According to Boltzmann equation in r2SCAN, ScTa3O9 (P21/m) has a coherence fraction κC/(κP + κC) at 300 K from r2SCAN BTE calculations of 20.69 %, a max-to-min anisotropy ratio of the phonon thermal conductivity at 300 K from r²SCAN BTE calculations of 2.14, a lattice thermal conductivity along the least conductive direction at 300 K (r2SCAN) of 2.38 W/mK, a r2SCAN BTE mode-averaged phonon linewidth normalized by frequency at 300 K of 3.84 % and a κl,avg (300 K, phonon BTE, r2SCAN) of 3.47 W/mK. According to r2SCAN with independent particles and G0W0's gap, ordered Mg0.75Zn0.25Te (#215) has a Vd of 15.7, a spread in the absorption edge across light polarizations of 0.00 eV, an IPA optical dielectric constant of 5.11, a theoretical maximum solar cell efficiency for a film 30 nm thick of 0.216 % and an abs. coeff. (589 nm) of 0.00 per μm. At the DFT-r2SCAN level, the (10-10) surface of hcp Dy (P63/mmc) shows a surface energy σ of 1.10 J/m². As measured, PbTiO3 (P4mm) has a volume of 12.67 Å³/atom (158 K, diffraction). According to r2SCAN+U, tetragonal PbTiO3 (P4mm) has a V/N of 13.2 Å³ per atom.